First-principles data

Ca2CuTaO6 in P2_1/c; r2SCAN; largest atomic magnetic moment: 1.02 Bohr magnetons; saturation magnetization: 0.00 T; min(E_non-FM) − EFM: -48 meV per magnetic atom
PtSi2As4 in R-3; r²SCAN+rVV10; calculated E_gap: 0.86 eV
B2O2S in I4_1/amd; r²SCAN+rVV10; crystallographic density Dx: 1.47 g/cm3; energy above the convex hull of competing phases: 130 meV per atom; atomization energy per atom: 6.03 eV/atom
Na2OsF7 in P-1; r²SCAN+rVV10; ΔEf: -2.45 eV/atom
CaRu2O5 in Pnma, spin-unpolarized; r2SCAN; ΔEf: -1.67 eV/atom
Mg3ZnO4 in P-6m2, (11-20)-oriented surface; r2SCAN; specific surface energy: 1.30 J/m2
ZnAl2Se4 in Fd-3m, (310) surface; r2SCAN; specific surface energy: 0.52 J/m2
SrNiN in P4_2/mmc, double counting: fixed, bands: r2scan, kelvin: 600; r²SCAN+DMFT at 600 K with a fixed double counting, paramagnetic; DMFT bandgap Eg in the PM phase: 0.0 eV; largest long-lived local moment of the paramagnet along a single axis from dynamical mean-field theory: 0.19 Bohr magnetons; largest equal-time local moment ⟨m_z²⟩^(1/2) from dynamical mean-field theory (DMFT): 1.06 Bohr magnetons
Co3MnSe4 in P-3m1; r²SCAN+rVV10; net spin moment: 0.00 μB/atom
Sr2LaSi in Cmcm; r2SCAN; V/N: 40.5 Å3/atom
dolerophanite (copper(II) oxysulfate); r²SCAN+U; net spin moment: 0.00 μB/atom [observed: CuS0.5O2.5 (alloy, C2/m): saturation moment per atom = 0.0575 μB (along b, 1.5 K, neutron diffraction)]
Mn4OF6 in P4_2/nmc; HSE06; V/N: 12.1 Å3/atom